- fluorite-type lanthanum dihydride, +0.5% equibiaxial strain in (001): r2SCAN lowest optical phonon at the zone centre (negative if imaginary) 803.3 cm⁻¹, resistivity from phonons at 300 K (in the basal plane) 22.11 μΩ cm, resistivity from phonons at 300 K (along c) 21.46 μΩ cm, electron-phonon coupling constant λ 0.260, electrons' mean free path at 300 K 8.059 nm [experiment: unstrained LaH2 (Fm-3m): resistivity 30 μΩ cm (295 K)]